Calculated properties

[MEAM (force field)] PdNi6 in Immm, +0.8% biaxial strain in the (010) plane: cell volume per atom = 11.6 Å3/atom
[SevenNet-0 (machine-learned potential)] wurtzite AlAs in No. 186: cell volume per atom = 23.6 Å3/atom; vs observed: AlAs (F-43m): volume 22.67 Å³/atom (diffraction)
[GFN1-xTB (tight binding)] LiAg₃Cl₄ in No. 215: cell volume per atom = 24.6 Å3/atom
[PBEsol] ordered CdS₀.₈Te₀.₂ in No. 160: cell volume per atom = 26.5 Å3/atom
[PET-OMat-S (machine-learned potential)] antiperovskite CdCNi3 in Pm-3m: cell volume per atom = 11.5 Å3/atom
[PET-MAD-S 1.6+D3(BJ) (machine-learned potential)] rutile-type MgH₂: cell volume per atom = 9.8 Å3/atom; vs observed: volume 10.27 Å³/atom (diffraction)
[PBE] AgTe in No. 62: cell volume per atom = 27.3 Å3/atom; vs observed: volume 25.74 Å³/atom (diffraction)
[MACE-MPA-0 (machine-learned potential)] monoclinic BaBiO3 in C2/m, +2.4% biaxial strain in the (010) plane: cell volume per atom = 17.7 Å3/atom; vs observed: unstrained BaBiO3 (C2/m): volume 16.42 Å³/atom (diffraction)
[PBE] Pr₂Mn₃CoGe₄ in No. 115: cell volume per atom = 17.7 Å3/atom
[PBEsol] NbWAl10 in R-3, +2% uniaxial strain along [0001]: cell volume per atom = 15.7 Å3/atom
[SevenNet-l3i5 (machine-learned potential)] HfNbNi2 in P4/mmm: cell volume per atom = 15.5 Å3/atom
[MACE-MPA-0 (machine-learned potential)] RuAgO₃ in No. 227: cell volume per atom = 13.3 Å3/atom
[MACE-MPA-0 (machine-learned potential)] Ga2PAs in R-3m: cell volume per atom = 17.8 Å3/atom
[PBE] InGaN2 in Pmc21: cell volume per atom = 13.7 Å3/atom
[PBEsol] Cu₂ZnSnO₄ in No. 164, +0.75% (0001) biaxial strain: cell volume per atom = 13.2 Å3/atom
[r²SCAN] TiMoCo₄ in No. 166 (remark: doubtful): cell volume per atom = 12.4 Å3/atom
[PBE] h-WO₃ in No. 191, [112̄0] axis strained uniaxially by -1%: cell volume per atom = 15.3 Å3/atom; vs observed: unstrained WO3 (P6/mmm): volume 14.99 Å³/atom (diffraction)
[PBE] cubic perovskite CsMgF₃: cell volume per atom = 15.6 Å3/atom
[r²SCAN] RuCo3NiSi10 in Cm, +2% uniaxial strain along [010]: cell volume per atom = 13.1 Å3/atom
[SevenNet-l3i5 (machine-learned potential)] Zr₂Al in No. 140, -0.5% (001) biaxial strain: cell volume per atom = 21.0 Å3/atom
[PBE] double perovskite Sr₂ZnWO₆ in No. 14, -0.75% (001) biaxial strain: cell volume per atom = 12.8 Å3/atom; vs observed: unstrained Sr2ZnWO6 (P21/c): volume 12.52 Å³/atom (diffraction)
[r²SCAN+rVV10] SnPBr in No. 156, pressure: 1 GPa: cell volume per atom = 25.9 Å3/atom
[PBEsol] HfWO5 in Pm: cell volume per atom = 13.6 Å3/atom
[PBEsol] ordered Hf₀.₅Zr₀.₅ in No. 187, pressure: 4.5 GPa: cell volume per atom = 21.2 Å3/atom